Calculated properties

crystal & symmetry & system & theory & result & measured \\
\hline
β-MgMoO4 & C2/m & +1.5% uniaxial strain along [100] & r²SCANh & calculated lowest direct bandgap 5.106 eV & MgMoO4 (C2/m): optical gap 4.97 eV (the energy at which the edge's Urbach tails converge, from 100 to 500 K, by optical absorption, on a single crystal) \\
p-chloranil (C$_6$Cl$_4$O$_2$) & - & -1.5% biaxial strain in the (001) plane & HSE06+D3 & calculated lowest direct bandgap 2.614 eV & - \\
tetragonal Cd$_2$Be$_3$Se$_5$ & I$\bar{4}$m2, tetragonal & - & HSE & calculated lowest direct bandgap 2.744 eV; reciprocal of the direction-averaged inverse hole effective mass 0.369 mₑ & - \\
monoclinic Mg$_2$HgZnSe$_3$S & Cm, monoclinic & at 4.5 GPa & PBE0-1/3 & calculated lowest direct bandgap 3.660 eV & - \\